DFT results

[r2SCAN+SOC] tetragonal V-Pd-Cu compound V3PdCu (space group I4mm, no. 107), (110)-oriented surface, film 4.2 angstroms in thickness: surface energy = 2.20 J/m²
[HSE06] monoclinic Y-Pt-Ag compound YPtAg (space group P2_1/m, no. 11): density of electronic states g(E) within roughly 0.4 eV on either side of the Fermi level = 0.392 states/eV per atom
[PET-OMat-S (machine-learned potential)] hexagonal Ta-Pd compound TaPd3 (space group P6_3/mmc, no. 194): C44 = 60.99 GPa, Poisson's ratio (Voigt–Reuss–Hill average) = 0.324, longitudinal sound speed in the polycrystalline material = 4.911 km/s, transverse sound velocity vt of the polycrystalline aggregate = 2.506 km/s, θD^el = 335.1 K
[r2SCAN] SiSn (space group I213), (001) surface, 14.3 Å film, hydrogen-capped: work function φ = 4.36 eV
[LDA] AsSeCl (space group P3m1), sheet, 2 layers (remark: doubtful): E_vac − E_CBM = 4.22 eV
[HSE06] SrMgZn2Ge2 (space group P-3m1), (11-20) surface, 6.4 Å film: calculated energy gap = 0.00 eV
[PBEsol] monoclinic CN3Ti6 (space group P2_1/m, no. 11): density of electronic states g(E) within roughly 0.4 eV on either side of the Fermi level = 0.472 states/eV per atom, VRH shear modulus G = 121.9 GPa, Young's modulus (Voigt–Reuss–Hill average) = 309.0 GPa, Poisson's ratio (Voigt–Reuss–Hill average) = 0.267, longitudinal sound speed in the polycrystalline material = 8.586 km/s, transverse sound velocity vt of the polycrystalline aggregate = 4.838 km/s
[LDA] delafossite AgInO2, vanadium at the Ag position, substituted fraction x = 1/13 (remark: doubtful: the moment doesn't fit the electron count, so bands are partly filled on this k-mesh): total spin moment per cell = 2.66 μ_B, maximum site-projected spin moment = 2.608 μ_B
[HSE06] orthorhombic K2LiSb (potassium lithium antimonide) (space group Cmcm, no. 63), neutral Li vacancy, 32-atom host supercell: calculated maximum gap around the Fermi energy = 0.843 eV, calculated energy separation between the highest filled and lowest empty states = 0.000 eV
[HSE06] monoclinic LuVO4 (lutetium vanadium oxide) (space group C2/c, no. 15), Ga at the vanadium position, substituted fraction x = 1/4: lattice parameter a = 5.018 Å, lattice constant c = 11.05 Å, average of the 4 shortest interatomic distances from the doping site = 1.862 Å, per-atom volume change ΔV/V0 = 1.970 %
[rMS-RPBEl] Ba6PtAs2 (space group C2/m): density of electronic states g(E) within roughly 0.2 eV on either side of the Fermi level = 0.591 states/eV per atom
[r2SCAN] monoclinic Ga2InP2Sb (space group Cm, no. 8), neutral P vacancy (next to 3 Ga and 1 In), 36-atom host supercell: average outward displacement of the defect's nearest neighbors = -0.133 Å, maximum host-atom displacement = 0.822 Å
[HSE06] tetragonal Mg-Pt-Al compound MgPt2Al (space group P4/mmm, no. 123), (110)-oriented surface, film 6.1 angstroms in thickness: calculated energy gap = 0.00 eV
[HISS] tetragonal Ni9SbSi2 (space group P4/mmm, no. 123), Co at the Ni position (site 2 of 4), x_Co = 5.56%: density of electronic states g(E) within roughly 0.4 eV on either side of the Fermi level = 0.310 states/eV per atom
[DD-r2SCANH] monoclinic FeGe2NaO6 (space group C2/c, no. 15) (remark: not the ground state): calculated maximum gap around the Fermi energy = 5.095 eV, calculated energy separation between the highest filled and lowest empty states = 5.095 eV, maximum site-projected spin moment = 4.219 μ_B [experimental value: ordered moment = 4.09 μB (for Fe, at 2.5 K, by neutron diffraction)]
[r2SCAN+SOC] hexagonal PdTe, Li at the Pd position, substituted fraction x = 1/16: density of electronic states g(E) within roughly 0.4 eV on either side of the Fermi level = 0.499 states/eV per atom
[PBEsol] tetragonal ordered CdS0.2Te0.8 (space group I-4m2, no. 119): calculated energy gap = 0.56 eV
[PBEsol] monoclinic C3CrNTi3 (space group Cm, no. 8), neutral C vacancy (site 1 of 3), 32-atom host supercell: average outward displacement of the defect's nearest neighbors = 0.077 Å, maximum host-atom displacement = 0.113 Å
[HSE06] cubic Ti-W-Mo-Al compound TiWMoAl (space group F-43m, no. 216), neutral Al vacancy, 32-atom host supercell, chemical potentials taken from the elemental phases (remark: doubtful: it includes the strain energy of another functional's geometry): energy of formation = 2.03 eV
[HSE06] monoclinic BaSr2CaTe4 (barium strontium calcium telluride) (space group P2/m, no. 10), Bi at the Te position (next to 2 Ba, 1 Ca and 3 Sr), substituted fraction x = 1/16 (remark: doubtful: it includes the strain energy of another functional's geometry): substitution energy = 3.01 eV
[PBEsol] InAl4P4As (space group R3m), (11-20) surface, 7.9 Å film: E_vac − E_CBM = 4.34 eV
[r2SCAN] monoclinic As3Ga6NP2 (space group Pm, no. 6), In at the Ga position (site 6 of 6), substituted fraction x = 1/12: substitution energy = 0.70 eV
[LDA] orthorhombic SrZnO2 (strontium zinc oxide) (space group Pnma, no. 62), (100)-oriented surface, film 5.8 angstroms in thickness: ionization potential = 4.95 eV
[r2SCAN] In3Ga2AsSb4 (space group Imm2), (100) surface, 6.7 Å film: ionization potential = 4.75 eV
[LDA] trigonal Mn2NiO8 (manganese nickel oxide) (space group P-3, no. 147), atomically thin sheet, 3 ML: ionization potential = 7.68 eV
[PBEsol] tetragonal CaAuZn2Ge (calcium gold zinc germanide) (space group I4mm, no. 107), neutral Ca antisite on the Au site, 25-atom host supercell, chemical potentials taken from the elemental phases: energy of formation = 2.00 eV
[PBEsol] hexagonal RaIn2P2 (radium indium phosphide) (space group P6_3/mmc, no. 194), neutral P interstitial, 30-atom host supercell: total spin moment per cell = 1 μ_B, maximum site-projected spin moment = 0.194 μ_B
[HISS] monoclinic Ca-Zn-In compound Ca3Zn8In3 (space group C2/m, no. 12), Cd at the In position (8-fold site), substituted fraction x = 1/6: density of electronic states g(E) within roughly 0.4 eV on either side of the Fermi level = 0.296 states/eV per atom
[optPBE-vdW] Cr2Te2BrI, Ti substituting for Cr (next to 2 Br and 4 Te) in a sheet, 1 in 12: density of electronic states g(E) within roughly 0.4 eV on either side of the Fermi level = 0.280 states/eV per atom, spin polarization near the Fermi level = 73.18 %, total spin moment per cell = 34.23 μ_B, maximum site-projected spin moment = 3.086 μ_B
[vdW-DF3-opt2] orthorhombic Hf-Ti-Ni compound Hf2TiNi2 (space group Immm, no. 71), (001)-oriented surface, film 12.6 angstroms in thickness: work function φ = 3.51 eV
[HSE06] rhombohedral S4Se3Zn7 (space group R3, no. 146), I at the Se position, substituted fraction x = 1/6 (remark: doubtful: it includes the strain energy of another functional's geometry): substitution energy = 2.70 eV
[r2SCAN+rVV10] triclinic Y6CoI10 (yttrium cobalt iodide) (space group P-1, no. 2), neutral interstitial Li, 34-atom host supercell, chemical potentials taken from the elemental phases (remark: doubtful: it includes the strain energy of another functional's geometry): energy of formation = -0.79 eV